* Ta2V2WMo (P4mm, no. 99): PET-OMat-S (machine-learned potential) B0 207 GPa
* KTlBa2Br6 (R3): WC volume per atom 41.3 Å³/atom
* SnGe (P3m1), -0.75% biaxial strain in the (11-20) plane: revTPSS elastic strain energy 1.035 meV/atom, mean in-plane stress (negative in compression) -0.823 GPa
* V3Cu (Cmmm, no. 65), at 10 GPa: HSEsol density of states N(E) averaged over approximately EF ± 0.2 eV 0.595 states/eV per atom, Fermi velocity averaged over the Fermi surface 4.642 10⁵ m/s
* Pt6Zn2N (Fm-3m): DFT-r2SCAN formation energy from the elements 0.02 eV per atom
* L10 NiFe, +1% biaxial strain in the (110) plane: DFT-HSE06 (remark: doubtful: it relaxed to a cell whose proportions differ from the given one's by over 8%) total magnetic moment per atom 2.06 μB per atom [observed: unstrained Fe0.5Ni0.5 (alloy, Fm-3m): saturation moment per atom 1.56 μB (single crystal, 300 K, disordered, volume magnetization)]
* LiNi (R-3m, no. 166): DFT-r2SCAN (remark: doubtful: the average over energy may be far from the value at the Fermi level itself, and can even change the other way) density of states N(E) averaged over approximately EF ± 0.2 eV 0.812 states/eV per atom
* Mg2La4TlGaN2 (I4/mmm, no. 139): DFT-PBEsol B0 74 GPa
* Ag2In2GeO6 (C2/m): vdW-DF3-opt1 volume per atom 14.5 Å³/atom
* CTe2 (Pa-3, no. 205): vdW-DF2 lowest optical-branch frequency at the BZ center (negative for an imaginary mode) 15.85 cm-1
* rhombohedral BiAlO3, +6.75% shear strain between [1-100] and [11-20]: DFT-r2SCAN average nearest-neighbor distance 1.948 Å, minimum first-shell coordination distance d_min of O 1.849 Å, longest O bond length in the first coordination shell 2.044 Å
* Mo2BSn (P63/mmc): DFT-PBEsol volume per atom 14.7 Å³/atom
* Ba3Ga2WO9 (P-3m1): PET-OMat-S+D3(BJ) (machine-learned potential) B0 134 GPa
* hafnon (HfSiO4), +1% biaxial strain in the (100) plane: RS-DDH computed electronic band gap 8.02 eV [observed: unstrained HfSiO4 (amorphous): band gap 6.0 eV]
* LiZnSBr (P3m1, no. 156), on the lattice of LiCdSBr: MN12-SX computed electronic band gap 2.75 eV
* SrSnS2 (Cm, no. 8): vdW-DF computed minimum vertical band gap 0.747 eV
* MnP-type NiSi (Pnma), +1.5% uniaxial strain along [010]: DFT-HSE06 volume per atom 11.8 Å³/atom [observed: unstrained NiSi (Pnma): volume 12.15 Å³/atom (diffraction)]
* Hf2GaO (P63/mmc): DFT-HSE06 volume per atom 15.3 Å³/atom
* Cs2Rb2AuI3 (Cmmm): PET-MAD-S 1.6+D3(BJ) (machine-learned potential) Debye temperature ΘD from the average sound velocity 103.1 K
* Cs2PtP2 (Cmcm, no. 63): DFT (LDA) lowest optical-branch frequency at the BZ center (negative for an imaginary mode) 40.50 cm-1
* antiperovskite La3AlN (Pm-3m): DFT-r2SCAN density of states N(E) averaged over approximately EF ± 0.2 eV 0.468 states/eV per atom
* Ga2AlSb3 (Cm, no. 8): DFT-PBEsol computed electronic band gap 0.22 eV
* NaCl-type CdSe, +2.4% biaxial strain in the (110) plane: DFT-r2SCAN density 6.726 g/cm³, average nearest-neighbor distance 2.850 Å, minimum first-shell coordination distance d_min of Cd 2.850 Å, longest Cd bond length in the first coordination shell 2.911 Å, strain perpendicular to the (110) plane -1.921 % [observed: unstrained CdSe (P63mc): density 5.74 g/cm³ (300 K)]
* BaCa (P-3m1, no. 164): DFT (LDA) volume per atom 45.4 Å³/atom
* SrCa2F6 (P-31m, no. 162): vdW-DF3-opt2 G_Hill 22.80 GPa, Hill-averaged Young's modulus 59.91 GPa, stiffness matrix element C11 102.2 GPa, stiffness matrix element C12 51.73 GPa, stiffness matrix element C13 45.79 GPa
* TaMo2 (Cmmm, no. 65): DFT-r2SCAN volume per atom 16.3 Å³/atom
* Sr2YAgSe4 (P2/m, no. 10), at 4 GPa: DFT-r2SCAN volume per atom 25.6 Å³/atom
* Mg5Se2Te3 (R3m): MS1 CBM effective mass 0.24 m₀
* ZrRuAl2 (F-43m, no. 216): GW (G0W0 from r2SCAN) computed electronic band gap 0.28 eV
* Ba5AsP7 (Cm, no. 8): DFT-PBEsol formation energy from the elements -0.85 eV per atom
* TaS2IBr (P-1, no. 2): vdW-DF3-opt2 formation energy from the elements -0.96 eV per atom
* CaCuSb (P63/mmc, no. 194): DFT-r2SCAN density of states N(E) averaged over approximately EF ± 0.2 eV 0.122 states/eV per atom